GW (G₀W₀@HSE06) run on La2Cs2TeSe3 [P3m1] finished: calculated smallest direct gap = 3.389 eV
HSEsol run on In2SrO4 [Ama2], +1.5% equibiaxial strain in (001) finished: calculated smallest direct gap = 2.731 eV; vs observed: unstrained In2SrO4 (orthorhombic, Pnma): band gap = 3.67 eV (powder, diffuse reflectance)
r²SCAN run on In4Al2Ba3 [C2/m], under 1.5 GPa finished: density of states within about 0.2 eV of the Fermi level = 0.457 states/eV per atom
GGA-PBEsol run on CdZnRu2Cr [Pmmn] finished: density = 9.987 g/cm³, mean distance to the nearest neighbour = 2.564 Å, lattice constant a = 2.847 Å, lattice constant b = 17.82 Å, lattice constant c = 5.660 Å, mean distance from the Cd site to its 14 nearest neighbours = 2.986 Å
GGA-PBEsol run on Bi2AuAgSr2 [P-4m2], -2% strain applied along the [100] axis finished: volume = 29.2 Å³/atom
r²SCAN run on CaCu2Sn2 [I4/mmm] finished: density = 6.302 g/cm³, mean distance to the nearest neighbour = 2.744 Å, lattice constant a = 4.384 Å, lattice constant c = 11.09 Å, shortest distance from Sn to another atom = 2.578 Å
r²SCAN run on Al2NiCo [P21/m] finished: density of states within about 0.2 eV of the Fermi level = 0.548 states/eV per atom
r²SCAN run on MoZr2Ge2Si4 [C2], under 6 GPa finished: volume = 15.3 Å³/atom
r²SCAN run on NbPt [Pmma] finished: lattice constant a = 4.629 Å, lattice constant b = 2.784 Å, lattice constant c = 5.033 Å, density = 14.75 g/cm³, mean distance to the nearest neighbour = 2.784 Å, shortest distance from Pt to another atom = 2.784 Å
PET-OMat-S (machine-learned potential) run on TaCo6Ag5 [Cmmm] finished: shear modulus (Hill average) = 50.71 GPa, Young's modulus (Hill average) = 134.1 GPa, Poisson's ratio (Hill average) = 0.322, longitudinal speed of sound in a polycrystal = 4.314 km/s, transverse speed of sound in a polycrystal = 2.209 km/s, elastic Debye temperature = 303.5 K
GGA-PBEsol run on Bi2O3 [P-421c] finished: mean electron mass = 0.29 m_e
B1WC run on Hg3Zn5S7Se [P3m1] finished: calculated smallest direct gap = 1.325 eV